Within HSE06, $\mathrm{Vac_{Al}}^{0}$ in AlInAu$_{2}$Pd$_{2}$Ti$_{2}$ (P-4m2) (32-site supercell, all Δμ = 0 relative to the elemental phases) (remark: doubtful: it includes the strain energy of another functional's geometry) is found to have a formation energy E$_{f}$ of 2.60 eV.
Within SCAN+rVV10, BiBr$_{3}$ (R-3) is found to have an average volume per atom of 35.0 A^3/atom. When BiBr3 (C2/m) is measured, the volume is 36.37 Å³/atom (diffraction).